Simulation summary

DFT (LDA) predicts that MnFeNi6 (space group P4/mmm) (+1.6% biaxial strain in the (001) plane) has a magnetic moment of 1.09 μB per atom. PET-OMat-S (machine-learned potential) predicts that YTi3N4 (space group Pm-3m) has a G_Hill of 141.2 GPa, a Young's modulus E in the Hill approximation of 351.2 GPa, a c11 of 445.9 GPa, a c12 of 119.7 GPa and a c44 of 128.2 GPa. DFT-PBE predicts that HfNi₂Si₂ (space group No. 139) (at 9 GPa) has a cell volume per atom of 13.0 Å³/atom. optB88-vdW gives WSeTe (space group No. 160) a ΔH_f of -0.27 eV per atom. DFT-PBE gives YNi₅ (space group No. 191) (+3% equibiaxial strain in (0001)) an electronic DOS in a window of about ±0.2 eV centered on the Fermi energy of 1.095 states/eV per atom, a spin polarization P close to the Fermi level of -20.79 % and a maximum site-projected spin moment of 0.339 Bohr magnetons. DFT-PBEsol predicts that GeScSbSe₄ (space group No. 119) (uniaxially strained by -2.4% along [001]) has an a of 5.563 Å, a cell parameter along the c axis of 10.68 Å, a theoretical density of 5.579 g/cm³, an average nearest-neighbor distance of 2.700 Å, a shortest Ge nearest-neighbour distance of 2.734 Å and a d_max from Ge to its first coordination shell of 2.784 Å. DFT-PBE gives FeSi-type RuSi (space group P213) (at 4.5 GPa) a bulk modulus of 232 GPa. SCAN gives Sc3Ga2Al3N8 (space group Pm) an electron effective mass of 0.31 m₀. DFT (r2SCAN) gives CsNiMo₂O₈ (space group No. 147) a magnetic moment of 0.20 μB per atom. PBE+U predicts that GdGaBi2 (space group I-42d) has a maximum site-projected spin moment of 6.930 Bohr magnetons. rev-vdW-DF2 predicts that CdSnO₂ (space group No. 129) (at 1 GPa) has a relative change in volume ΔV/V_0 of -2.736 %. DFT (r2SCAN) predicts that TaHfC₂ (space group No. 187) has an electronic DOS in a window of about ±0.4 eV centered on the Fermi energy of 0.339 states/eV per atom. PET-OMat-S (machine-learned potential) predicts that Pb2SiGe3 (space group Cm) (+3.6% uniaxial strain along [001]) has an energy difference ΔE with respect to the unstrained lattice of 5.337 meV per atom and a longitudinal stress in uniaxial tension (+) or compression (−) of 1.640 GPa. PBE+D3(BJ) predicts that ordered ReS₁.₅Se₀.₅ (space group No. 156) has a cell volume per atom of 17.4 Å³/atom. DFT (LDA) predicts that CaSnO3 (space group R3m) (at 4 GPa) has a cell volume per atom of 12.6 Å³/atom. Measurements on CaSnO3 (Pm-3m) at ambient pressure find a volume of 10.97 Å³/atom (diffraction). DFT-PBEsol gives LiC (space group No. 71) an a of 3.573 Å, a b of 4.808 Å, a cell parameter along the c axis of 5.307 Å, a theoretical density of 1.381 g/cm³, an average nearest-neighbor distance of 1.719 Å and a shortest C nearest-neighbour distance of 1.259 Å. In the lab, it shows a = 3.652, b = 4.831, c = 5.434 Å (diffraction, on the paper's own axes) and a density of 1.31 g/cm³ (orthorhombic, X-ray).